{"compound": "CsNaMgSe2", "space_group": "P-4m2", "method": "PET-OMat-S+D3(BJ) (machine-learned potential)", "remark": "without LO-TO splitting", "highest Γ-point phonon frequency [cm^-1]": 264}
{"compound": "ScInBN3", "space_group": "P-3m1", "method": "PET-OMat-S (machine-learned potential)", "lowest q = 0 optical phonon frequency ν_opt (minus sign if imaginary) [cm^-1]": -415.8}
{"compound": "ordered InGa0.5Al0.5O3", "space_group": "Cm", "system": "-0.8% uniaxial strain along [010]", "method": "HSE06@PBE", "calculated Eg^dir [eV]": 3.305}
{"compound": "CsZn2Al2", "space_group": "I4/mmm", "method": "GGA-PBEsol", "remark": "without LO-TO splitting", "highest Γ-point phonon frequency [cm^-1]": 246}
{"compound": "wurtzite boron monophosphide", "method": "PBE0@PBE", "calculated Eg^dir [eV]": 4.271, "lab value": "BP (F-43m): smallest direct gap = 4.25 eV (film, photo- and electroreflectance)"}
{"compound": "PbSnBr4", "space_group": "P4/nmm", "method": "rVV10", "unit-cell parameter a [Å]": 5.669, "lattice parameter c [Å]": 11.66, "mass per unit volume [g/cc]": 5.721, "mean NN distance [Å]": 2.981}
{"compound": "CsH2PO4", "space_group": "P21/m", "method": "GGA-PBEsol", "electron effective mass [m_0]": 0.47}
{"compound": "VHfTaC3", "space_group": "P-3m1", "system": "P-3m1 order with 17% unlike pairs", "method": "GGA-PBEsol", "density of states within about 0.4 eV of the Fermi energy [states/eV per atom]": 0.365}
{"compound": "CoNi", "space_group": "R-3m", "method": "GGA-PBEsol", "net magnetization [μB/atom]": 1.17, "lab value": "CoNi (alloy, Fm-3m): saturation moment per atom = 1.235 μB (magnetic induction)"}
{"compound": "TiTa3Co8", "space_group": "P-4m2", "system": "-3% biaxial strain in the (001) plane, other dimensions held", "method": "GGA-PBEsol", "density of states within about 0.4 eV of the Fermi energy [states/eV per atom]": 1.308, "maximum local spin moment [μ_B]": 0.000, "ΔE vs. the undeformed cell [meV/atom]": 44.63, "mean in-plane stress σ∥ (positive = tensile) [GPa]": -20.75}
{"compound": "Nb2ZrO6", "space_group": "Immm", "method": "GGA-PBEsol", "density of states within about 0.2 eV of the Fermi energy [states/eV per atom]": 0.993}
{"compound": "ordered TiS0.5Se1.5", "system": "two-dimensional crystal, +0.75% uniaxial strain in its plane, at right angles to a shortest lattice vector", "method": "DFT-LDA", "ΔE vs. the undeformed cell [meV/atom]": 0.174, "uniaxial membrane stress (negative in compression) [N/m]": 0.514}
{"compound": "GeSiO4", "space_group": "P2", "system": "-1.5% uniaxial strain along [001]", "method": "r²SCAN", "electron effective mass [m_0]": 0.51}
{"compound": "ordered Sn0.75Si0.25", "space_group": "P-4m2", "system": "-1.5% biaxial strain in the (100) plane", "method": "PBE+SOC", "ΔE vs. the undeformed cell [meV/atom]": 4.175, "mean in-plane stress σ∥ (positive = tensile) [GPa]": -1.438}
{"compound": "TiTaSi2", "space_group": "R-3m", "system": "+2% biaxial strain in the (0001) plane, other dimensions held", "method": "MACE-MPA-0 (machine-learned potential)", "ΔE vs. the undeformed cell [meV/atom]": 10.41, "mean in-plane stress σ∥ (positive = tensile) [GPa]": 4.901}
{"compound": "A15 triniobium aluminide", "system": "-3% biaxial strain in the (001) plane, other dimensions held", "method": "CHGNet 0.3.0 (machine-learned potential)", "ΔE vs. the undeformed cell [meV/atom]": 47.73, "mean in-plane stress σ∥ (positive = tensile) [GPa]": -15.77}
{"compound": "TiSiO4 (titanium orthosilicate)", "space_group": "P2", "method": "r2SCANh", "calculated energy band gap [eV]": 5.21}
{"compound": "La3YAl4O12", "space_group": "Im-3m", "method": "PET-OMat-S (machine-learned potential)", "cell volume per atom [Å³/atom]": 10.9}
{"compound": "alpha′-CoFe", "system": "-3% uniaxial strain along [110]", "method": "CHGNet 0.3.0 (machine-learned potential)", "lowest q = 0 optical phonon frequency ν_opt (minus sign if imaginary) [cm^-1]": 143.6}
{"compound": "Pb2HfSnO6", "space_group": "P4mm", "system": "-0.5% biaxial strain in the (001) plane", "method": "PET-OMAD-S (machine-learned potential)", "ΔE vs. the undeformed cell [meV/atom]": 0.548, "mean in-plane stress σ∥ (positive = tensile) [GPa]": -1.268}
{"compound": "cubic potassium metaniobate", "system": "+1.2% uniaxial strain along [111]", "method": "HSE03", "calculated energy band gap [eV]": 2.47}
{"compound": "ordered Ta0.5Nb0.5P", "space_group": "Pc", "system": "+1.5% biaxial strain in the (001) plane", "method": "GGA-PBEsol", "distance from niobium to the furthest atom in its first coordination sphere [Å]": 2.549, "ε⊥ (normal to the (001) plane) [%]": -1.220}
{"compound": "RbAgMnF6", "space_group": "Imma", "method": "r²SCAN", "net magnetization [μB/atom]": 0.39}
{"compound": "B20 osmium monosilicide", "method": "HSE06@PBE", "calculated energy band gap [eV]": 0.97, "lab value": "band gap = 0.34 eV (cubic FeSi type, 300 K)"}
{"compound": "LiZn4PBi2", "space_group": "P4/mmm", "method": "WC", "cell volume per atom [Å³/atom]": 26.2}
{"compound": "CdHgZn2S4", "space_group": "P3m1", "system": "+2% biaxial strain in the (0001) plane", "method": "PBEsol+D3(BJ)", "electron effective mass [m_0]": 0.12}
{"compound": "ordered Cs0.5Rb0.5Cl4", "space_group": "Pc", "method": "PET-OMat-S (machine-learned potential)", "remark": "without LO-TO splitting", "highest Γ-point phonon frequency [cm^-1]": 378}
{"compound": "Sr2ScNbO6", "space_group": "Amm2", "system": "+1.5% biaxial strain in the (010) plane", "method": "WC", "hole effective mass (harmonic mean over directions) [m_0]": 1.458, "ΔE vs. the undeformed cell [meV/atom]": 5.228, "mean in-plane stress σ∥ (positive = tensile) [GPa]": 4.085}
{"compound": "NaCuO", "space_group": "I4/mmm", "system": "+3% uniaxial strain along [100]", "method": "CHGNet 0.3.0+D3(BJ) (machine-learned potential)", "cell volume per atom [Å³/atom]": 14.8, "lab value": "unstrained NaCuO (I4/mmm): volume = 15.27 Å³/atom (diffraction)"}
{"compound": "In3AsSb2", "space_group": "I-4m2", "system": "+1.5% biaxial strain in the (100) plane, other dimensions held", "method": "MACE-MPA-0 (machine-learned potential)", "ΔE vs. the undeformed cell [meV/atom]": 4.702, "mean in-plane stress σ∥ (positive = tensile) [GPa]": 1.440}
{"compound": "Ta2S5", "space_group": "Cmmm", "system": "at 4.5 GPa", "method": "revTPSS", "density of states within about 0.2 eV of the Fermi energy [states/eV per atom]": 0.505}
{"compound": "MnFe2Pd4Ni5", "space_group": "Pmm2", "method": "GGA-PBEsol", "cell volume per atom [Å³/atom]": 12.3}